{"formula": "MgHgZn2O4", "sg": "P3m1", "case": "(11-20) surface, 8.4 Å film", "xc": "DFT (r2SCAN)", "remark": "doubtful: it includes the strain energy of another functional's geometry", "γ_surf [J/m²]": 0.84}
{"formula": "rhombohedral Br6GeZn", "sg": "R3, rhombohedral", "case": "free-standing 2D crystal, 1 layer", "xc": "PBE+D3(BJ)", "heat of formation [eV/atom]": -0.77}
{"formula": "trigonal CHfN2Nb2", "sg": "P-3m1, trigonal", "case": "neutral missing hafnium atom (v(Hf)), 24-atom cell, from the pure elements", "xc": "DFT-PBE", "remark": "doubtful: it includes the strain energy of another functional's geometry", "formation energy [eV]": 1.67}
{"formula": "orthorhombic GeNiPtSi(100)", "sg": "Pmn21, orthorhombic", "case": "5.3 Å film", "xc": "MACE-MPA-0 (machine-learned potential)", "γ_surf [J/m²]": 1.37}
{"formula": "Ga4Al4As7Sb", "sg": "Pm", "case": "Sn substituting for Al (site 3 of 4), 1 in 8", "xc": "DFT-PBEsol", "a-axis length [Å]": 7.061, "unit-cell parameter b [Å]": 4.095, "lattice parameter c [Å]": 13.47, "mean dopant–neighbour distance over the 4 closest atoms [Å]": 2.643, "change in average atomic volume [%]": 2.037}
{"formula": "rhombohedral AgLiO6Ta2", "sg": "R32, rhombohedral", "xc": "SevenNet-l3i5 (machine-learned potential)", "atomic volume [Å^3/atom]": 11.8}
{"formula": "monoclinic Cl8HfZr", "sg": "P2, monoclinic", "xc": "DFT (LDA)", "bulk modulus [GPa]": 27}
{"formula": "HfSe2", "case": "sheet", "xc": "DFT (LDA)", "a-axis length [Å]": 3.688, "average nearest-neighbour interatomic distance [Å]": 2.641, "z_max − z_min of the atomic positions [Å]": 3.124, "average distance from Se to its 3 nearest neighbors [Å]": 2.641}
{"formula": "CoFe", "case": "(110)-oriented film, about 8 Å thick, with Al for the outermost Fe", "xc": "RPBE", "electronic DOS in a window of about ±0.2 eV centered on the Fermi energy [states/eV per atom]": 0.580, "spin polarization near the Fermi level [%]": -8.90, "maximum local spin moment [μB]": 2.707}
{"formula": "trigonal TaTi2W3(11-20)", "sg": "P3m1, trigonal", "case": "6.7 Å film", "xc": "PET-OMAD-S (machine-learned potential)", "γ_surf [J/m²]": 2.71}
{"formula": "tetragonal CuO2Sn", "sg": "P4mm, tetragonal", "case": "free-standing 2D crystal, 2 layers", "xc": "r²SCAN+D3(BJ)", "remark": "doubtful", "electronic DOS in a window of about ±0.2 eV centered on the Fermi energy [states/eV per atom]": 0.235}
{"formula": "hexagonal sodium antimonide", "xc": "DFT (r2SCAN)", "atomic volume [Å^3/atom]": 29.1, "experiment": "volume 29.48 Å³/atom (diffraction)"}
{"formula": "IrSbS", "sg": "Pmn21", "case": "(100) surface, 7.7 Å film", "xc": "PET-MAD-S 1.6 (machine-learned potential)", "γ_surf [J/m²]": 1.57}
{"formula": "tetragonal HfO2 (hafnium oxide)", "sg": "P42/nmc, tetragonal", "case": "(100) surface, 9.0 Å film", "xc": "DFT-PBE", "γ_surf [J/m²]": 1.44}
{"formula": "rhombohedral K4PdPt(11-20)", "sg": "R-3m, rhombohedral", "case": "5.4 Å film", "xc": "PET-MAD-S 1.6 (machine-learned potential)", "γ_surf [J/m²]": 0.24}
{"formula": "Co3Ni2Si10", "sg": "C2/m", "case": "(001) surface, 8.0 Å film", "xc": "DFT (LDA)", "work function [eV]": 5.22}
{"formula": "orthorhombic MnCoSi", "sg": "Pnma", "case": "(100) surface, 11.4 Å film", "xc": "DFT-PBE", "average nearest-neighbour interatomic distance [Å]": 2.320, "slab thickness between the outermost nuclei [Å]": 10.73, "closest atom–atom distance [Å]": 2.193}
{"formula": "AlAs3GaIn", "case": "(11-20)-oriented film, about 8 Å thick (on the ordered crystal's own axes)", "xc": "r²SCAN+D4", "E_vac − E_CBM [eV]": 3.97}
{"formula": "CoTc3", "sg": "Pm-3m", "xc": "WC", "heat of formation [eV/atom]": 0.03}
{"formula": "hexagonal Mg3Sn", "sg": "P63/mmc, hexagonal", "case": "neutral magnesium self-interstitial (Mg(i)), 24-atom cell, Sn-rich", "xc": "DFT (LDA)", "remark": "doubtful: it includes the strain energy of another functional's geometry", "formation energy [eV]": 1.45}
{"formula": "monoclinic GeN4Si2(010)", "sg": "P21/m, monoclinic", "case": "7.4 Å film", "xc": "LAK", "remark": "doubtful: it includes the strain energy of another functional's geometry", "γ_surf [J/m²]": 2.69}
{"formula": "GaAl4PAs4", "sg": "R3m", "case": "(11-20) surface, 6.0 Å film", "xc": "PET-OMAD-S (machine-learned potential)", "γ_surf [J/m²]": 0.83}
{"formula": "pyrite-type rhodium diselenide(001)", "case": "12.2 Å film", "xc": "DFT-PBE", "electronic DOS in a window of about ±0.2 eV centered on the Fermi energy [states/eV per atom]": 0.423}
{"formula": "rhombohedral NiPd", "sg": "R-3m, rhombohedral", "xc": "DFT (LDA)", "electronic DOS in a window of about ±0.2 eV centered on the Fermi energy [states/eV per atom]": 1.649, "mean Fermi velocity ⟨v_F⟩ [10⁵ m/s]": 2.845, "spin polarization near the Fermi level [%]": -76.49, "maximum local spin moment [μB]": 0.794}